Simulation summary

## Pt7Si4 (No. 44), +1% (100) biaxial strain, out-of-plane dimension fixed
DFT (PBEsol) results
calculated bandgap energy: 0.0 eV

## WCo7 (No. 25), biaxial ε∥ = +1.5%, (100) plane
DFT (PBE) results
lattice parameter a: 2.551 Å
length of lattice vector b: 4.123 Å
cell parameter along the c axis: 8.837 Å
crystal density: 10.65 g/cc
mean nearest-neighbour distance: 2.492 Å
shortest bond length from Co to its first coordination sphere: 2.461 Å

## Mn2Pt3Ni3 (No. 99)
DFT-LDA results
magnetic moment: 1.1 μB/atom

## PdTe2 (P-3m1), at 1.5 GPa
rSCAN results
V/N: 25 Å^3/atom
experiment: PdTe2 (P-3m1) at ambient pressure: volume 23.90 Å³/atom (113 K, diffraction)

## ordered Ga0.5Al0.5P (No. 31)
r2SCAN meta-GGA results
V/N: 20 Å^3/atom

## YAlO3 (No. 167), +2.25% shear deformation between [0001] and [1-100]
DFT (PBEsol) results
mean nearest-neighbour distance: 1.952 Å
shortest bond length from Y to its first coordination sphere: 2.226 Å
longest Y bond length in the first coordination shell: 2.236 Å

## HfV3N4 (No. 123)
DFT (PBEsol) results
enthalpy of formation: -1.2 eV per atom

## Ba2SnTiO6 (No. 123), biaxial ε∥ = -3%, (001) plane
DFT (PBE) results
remark: doubtful
hole effective mass mh* harmonically averaged over directions: 1.387 mₑ
E(ε) − E(0): 25.38 meV atom⁻¹

## rock-salt GeSe (No. 225)
DFT (PBE) results
remark: doubtful: it includes the strain energy of another functional's geometry
enthalpy of formation: -0.2 eV per atom
experiment: GeSe (Pnma): formation enthalpy -50.3 kJ/mol, or -0.26066 eV/atom (298.15 K)

## fluorite-type CoSi2 (No. 225), uniaxial strain ∥ [111]: +2%
GFN1-xTB (tight binding) results
softest optical mode frequency at q = 0 (negative if unstable): 297.1 cm^-1

## Sn3S2Te (No. 164), in the unit cell of Pb3S2Te
r2SCAN meta-GGA results
remark: doubtful: the gap is so narrow that the bands may be crossed or inverted
calculated lowest direct band-gap energy E_dir: 0.070 eV

## KF (Fm-3m)
DFT (PBE) results
crystal density: 2.430 g/cc
mean nearest-neighbour distance: 2.708 Å
lattice parameter a: 5.415 Å
mean distance between the fluorine site and the 6 closest atoms: 2.708 Å
experiment: density 2.48 g/cm³ (carobbiite), a = 5.35 Å (single crystal)

## SnGe2SiO8 (No. 5)
RPBE results
remark: doubtful: it includes the strain energy of another functional's geometry
enthalpy of formation: -1.6 eV per atom

## Gd2O3 (No. 115)
SevenNet-l3i5 (machine-learned potential) results
compression modulus: 111 GPa
experiment: Gd2O3 (C-type cubic, Ia-3): bulk modulus 118 GPa (Birch-Murnaghan fit with B0' = 13.9, high-pressure XRD)

## SrV2C2 (P4mm), spins ferromagnetic
DFT (PBE) results
lattice parameter a: 3.818 Å
cell parameter along the c axis: 5.809 Å
crystal density: 4.186 g/cc
mean nearest-neighbour distance: 2.119 Å

## cubic TaC, 2.5 GPa
DFT (PBEsol) results
V/N: 11 Å^3/atom
experiment: TaC (Fm-3m) at ambient pressure: volume 11.04 Å³/atom (diffraction)

## zinc-blende BeSe (No. 216), uniaxial strain ∥ [110]: +1%
DFT (PBEsol) results
softest optical mode frequency at q = 0 (negative if unstable): 501.0 cm^-1
average electronic part of the relative permittivity: 6.114
n_avg (long-wavelength limit, mean over directions): 2.473
experiment: unstrained BeSe (F-43m): electronic permittivity 6.1

## HfV4N5 (No. 71)
r2SCAN meta-GGA results
density of states within about 0.2 eV of the Fermi energy: 0.643 states/eV per atom

## Fe5Pt3Ni2 (P4/mmm)
AM05 results
density of states within about 0.2 eV of the Fermi energy: 0.744 states/eV per atom
degree of spin polarisation around EF: -49.61 %
highest spin moment of any atom: 2.784 μB

## RuCrCoSi (No. 216)
MACE-MPA-0 (machine-learned potential) results
V/N: 12 Å^3/atom

## ZrSiO4 (No. 14)
DFT (PBEsol) results
remark: doubtful
hole effective mass mh* harmonically averaged over directions: 2.235 mₑ

## cubic CsPbI3
PBE+D3 results
calculated bandgap energy: 1.2 eV

## V3NbC4 (No. 123)
rev-vdW-DF2 results
remark: doubtful: it includes the strain energy of another functional's geometry
enthalpy of formation: -0.5 eV per atom

## YSc4GaN6 (C2)
SevenNet-l3i5 (machine-learned potential) results
modulus of rigidity (Hill average): 113.9 GPa
Young's modulus E in the Hill approximation: 285.8 GPa